{"compound": "CoSi2 (cobalt disilicide)", "space_group": "Pnnm", "method": "r²SCAN", "volume [Å³ per atom]": 13.1, "observed": "CoSi2 (Fm-3m): volume 12.87 Å³/atom (diffraction)"}
{"compound": "Ge5 Mg2 O8 Zn1", "space_group": "P4mm", "method": "rev-vdW-DF2", "volume [Å³ per atom]": 14.2}
{"compound": "Mn1 Ni4 Pd3", "space_group": "I4/mmm", "method": "PET-OMat-S (machine-learned potential)", "volume [Å³ per atom]": 12.9}
{"compound": "C12H14N4O6Zn", "space_group": "P-1", "system": "at 0.5 GPa", "method": "r²SCAN+D4", "mean electron mass [electron masses]": 1.69}
{"compound": "ScCuS2", "space_group": "R-3m", "method": "GGA-PBEsol", "energy of formation [eV per atom]": -1.22}
{"compound": "Ge4 Hf2 Ni4 W1", "space_group": "Immm", "method": "HISS", "density of states within about 0.4 eV of the Fermi level [states/eV per atom]": 0.344}
{"compound": "D019 V3Sn", "system": "-1.5% biaxial strain in the (0001) plane", "method": "SG4", "volume [Å³ per atom]": 14.8, "observed": "unstrained V3Sn (P63/mmc): volume 15.99 Å³/atom (diffraction)"}
{"compound": "CrHfF6", "space_group": "I4/mmm", "system": "spins alternating (110) planes", "method": "PBEsol+SOC", "net moment [μB per atom]": 0.00}
{"compound": "ordered BeS0.5Se0.5", "space_group": "I-42d", "system": "-2% biaxial strain in the (100) plane", "method": "HSE", "lattice constant c [Å]": 9.787, "density [g/cm³]": 3.526, "mean distance to the nearest neighbour [Å]": 2.120, "shortest distance from S to its first shell of neighbours [Å]": 2.092, "longest distance from S to its first shell of neighbours [Å]": 2.096, "strain normal to the (100) plane [%]": 1.512}
{"compound": "SiO2", "space_group": "P212121", "method": "WC", "calculated smallest direct gap [eV]": 6.181, "observed": "SiO2 (P42/mnm): optical gap 8.75 eV (single crystal, 290 K, optical absorption threshold)"}
{"compound": "C9H5N", "space_group": "P-1", "system": "at 3 GPa", "method": "non-SCC DFTB+LJ (tight binding)", "remark": "doubtful", "hole mass (harmonic mean over directions) [m_e]": 5.636}
{"compound": "C10H12O8", "space_group": "P-1", "system": "at 2 GPa", "method": "DFT-LDA", "remark": "doubtful", "hole mass (harmonic mean over directions) [m_e]": 4.324}
{"compound": "Si2 Ta1 Zr3", "space_group": "P-3m1", "method": "SG4", "density of states within about 0.2 eV of the Fermi level [states/eV per atom]": 0.634}
{"compound": "C4 Mo1 Ta3", "space_group": "I4/mmm", "method": "PET-MAD-S 1.6 (machine-learned potential)", "volume [Å³ per atom]": 10.9}
{"compound": "Cl6 K2 Sc1 Tl1", "space_group": "R3", "system": "R3 order with 80% unlike pairs", "method": "DFT-LDA", "remark": "doubtful: it includes the strain energy of another functional's geometry", "energy relative to the R3 order with 100% unlike pairs [meV/atom]": -3.348}
{"compound": "In3 La2 S6 Y1", "space_group": "C2/m", "system": "+2.25% biaxial strain in the (010) plane", "method": "r²SCAN", "calculated band gap [eV]": 1.74}